{"formula": "cubic LiScC", "sg": "No. 216", "case": "-1% strain applied along the [111] axis", "xc": "r2SCAN meta-GGA", "cell volume per atom [A^3/atom]": 12}
{"formula": "Al5As3Se3", "sg": "Pmm2", "xc": "PBEsol+D3(BJ)", "cell volume per atom [A^3/atom]": 23}
{"formula": "tetragonal TiTaSe", "sg": "No. 129", "xc": "HSE06+D3(BJ)", "cell volume per atom [A^3/atom]": 17}
{"formula": "tetragonal CuNi4Al5", "sg": "No. 123", "xc": "PET-OMat-S (machine-learned potential)", "cell volume per atom [A^3/atom]": 12}
{"formula": "chalcopyrite ZnGeP2", "sg": "I-42d", "case": "-0.5% biaxial strain in the (110) plane", "xc": "SevenNet-0 (machine-learned potential)", "cell volume per atom [A^3/atom]": 20, "expt.": "unstrained ZnGeP2 (I-42d): volume 20.05 Å³/atom (diffraction)"}
{"formula": "rhombohedral ZnIn2SnO6", "sg": "No. 146", "case": "-1.2% strain applied along the [0001] axis", "xc": "PBEsol+D3", "cell volume per atom [A^3/atom]": 12}
{"formula": "tetragonal MgZr2Ir3", "sg": "No. 123", "xc": "DFT (PBEsol)", "cell volume per atom [A^3/atom]": 17}
{"formula": "orthorhombic Ti4N", "sg": "No. 65", "xc": "MACE-MPA-0 (machine-learned potential)", "cell volume per atom [A^3/atom]": 15}